Calculated properties

1. InGaSb2 (space group No. 1), Cm ordered phase, 58% dissimilar pairs: MACE-MPA-0 (machine-learned potential) volume 33 Å³/atom
2. Co3ZnF8 (space group No. 10), -1.5% uniaxial deformation along [010]: PBE unit-cell edge length a 4.765 Å, cell parameter along the b axis 3.173 Å, cell parameter along the c axis 9.533 Å, ρ_calc 4.541 g/cm³, mean nearest-neighbour distance 2.041 Å, minimum first-shell distance around F 2.031 Å
3. HfTiZr2O8 (space group No. 111), -1.5% uniaxial deformation along [001]: r²SCAN (remark: doubtful) hole eff. mass (directional harmonic avg.) 2.453 mₑ
4. NbSSe (space group No. 187): PBE+D3(BJ) ρ_calc 5.668 g/cm³, mean nearest-neighbour distance 2.531 Å, unit-cell edge length a 3.360 Å, cell parameter along the c axis 12.22 Å, mean distance d_avg of the 6 nearest atoms from the Nb site 2.531 Å
5. MgSr2TeO6 (space group No. 225), in the unit cell of MgBa2TeO6: r²SCAN effective mass of electrons 0.36 mₑ
6. Hf2S3Se (space group P3m1), at 8 GPa: PBE+D3(BJ) volumetric change -12.76 %
7. nickel (Ni) (space group No. 225): PBEsol magnetization M 0.6 Bohr magnetons per atom [measured: saturation moment per atom = 0.6 μB (fcc)]
8. AsTaO4 (space group Cmmm), at 4.5 GPa: RPBE hole eff. mass (directional harmonic avg.) 1.636 mₑ
9. Al4TeSeS2 (space group No. 156): PBE0@PBE calculated band gap Eg 1.6 eV
10. Ba2LaTaO6 (space group No. 12), (001) in-plane biaxial strain of +1%: PET-OMAD-S (machine-learned potential) strain energy Es 1.405 meV/atom, average of the two in-plane principal stresses (tension taken as positive) 1.373 GPa
11. SbFeSe3 (space group No. 146), -0.8% uniaxial deformation along [11-20]: SevenNet-0 (machine-learned potential) volume 21 Å³/atom
12. wurtzite indium phosphide: WC hole eff. mass (directional harmonic avg.) 0.130 mₑ [measured: InP (P63mc): hole mass = 0.25 m_e (nanostructure, in the basal plane, magneto-photoluminescence up to 29 T)]
13. Mn2FeNi (space group No. 123): PBE calculated band gap Eg 0.0 eV
14. Ba2TiPbO6 (space group Amm2), -3% uniaxial strain along [100]: PBEsol longest Ti bond length in the first coordination shell 1.883 Å, average Poisson strain 1.265 %
15. zincblende cadmium telluride (space group No. 216): WC Voigt–Reuss–Hill shear modulus 14.36 GPa, Hill-averaged Young's modulus 38.69 GPa, elastic constant C11 53.65 GPa, elastic constant C12 36.34 GPa, elastic constant C44 20.16 GPa [measured: shear modulus = 14.2 GPa, Young's modulus = 38.4 GPa, C11 = 53.5 GPa (cubic), C12 = 36.5 GPa (cubic, single crystal, 300 K, ultrasonic or resonance frequency), C44 = 20 GPa (single crystal)]
16. hafnium oxide (HfO2) (space group No. 152): r²SCAN energy relative to the rutile phase 377.8 meV/atom